BaAl2Si2 [I4/mmm] was studied in r2SCAN, where its mean atomic volume equals 23.0 A^3/atom. Experimentally, BaAl2Si2 (Pnma) has a volume of 23.17 Å³/atom (90 K, diffraction).
orthorhombic NaNH2 was studied in r2SCAN, where its magnetic moment equals 0.00 μB/atom.
Zr3Sn8O22 [P-1] was studied in r2SCAN, where its E_form equals -2.34 eV atom⁻¹.
Within r2SCAN, LiZn5SiP9 [Pnma] is found to have an E_form of -0.32 eV atom⁻¹.